* Hg3HfTi2N6 [C2/m]: DFT (PBEsol) frequency of the lowest Γ-point optical mode (negative values denote imaginary frequencies) -30.94 cm-1
* FrMgI3 [P63/mmc]: OFR2 electron band mass 0.47 m₀
* In₃GaAl₃As₇ [R3m, no. 160]: DFT (PBEsol) G_H 33.20 GPa, Hill Young's modulus E_H 84.84 GPa, C11 113.2 GPa, C12 40.67 GPa, C13 34.90 GPa
* Y₂LuFeO [P4/mmm, no. 123], at 15 GPa: DFT-LDA density of states within about 0.2 eV of the Fermi energy 1.071 states/eV per atom, spin polarisation in the vicinity of the Fermi level -11.49 %, largest on-site spin moment 1.911 Bohr magnetons
* CaAgI2Br [C2]: r2SCAN meta-GGA crystal density 4.700 g cm⁻³, ⟨d_NN⟩ 2.821 Å, length of lattice vector a 14.54 Å, unit-cell edge length b 11.11 Å, unit cell dimension c 4.214 Å, interaxial angle β in the conventional cell 90.71 °
* CrB-type YGe [Cmcm, no. 63], -3.6% uniaxial strain along [100], other dimensions held: r2SCAN meta-GGA ⟨d_NN⟩ 2.801 Å, shortest Ge–neighbor distance in the first coordination shell 2.682 Å, longest center-to-vertex distance in the Ge coordination polyhedron 3.164 Å
* MgZn₂SeTeS [Cm, no. 8]: DFT (PBEsol) frequency of the lowest Γ-point optical mode (negative values denote imaginary frequencies) 39.32 cm-1
* CuAlCOCl₄ [P1̄, no. 2], -0.5% uniaxial strain along [100]: r²SCAN+D4 volume 23.1 Å³ per atom; vs measured: unstrained CuAlCOCl4 (P-1): volume 24.41 Å³/atom (298 K, diffraction)
* ScRhPtAu [Pmmm]: PBEsol+DMFT largest screened d-shell local moment in the paramagnetic phase 0.149 Bohr magnetons, largest instantaneous d-shell moment m_inst 1.188 Bohr magnetons, effective mass enhancement 1.123
* InTiZnGa [Pmmm, no. 47]: mBEEF density of states within about 0.2 eV of the Fermi energy 0.298 states/eV per atom, average band velocity magnitude at E_F 6.601 10⁵ m/s
* TiCr₂Mn [F4̄3m, no. 216]: optB88-vdW frequency of the lowest Γ-point optical mode (negative values denote imaginary frequencies) 252.7 cm-1
* Sr₄CdHgAs₄ [Cm, no. 8], +1% biaxial strain in the (001) plane: vdW-DF2 elastic strain energy 1.242 meV atom⁻¹, ⟨σ_∥⟩ (tension positive) 0.658 GPa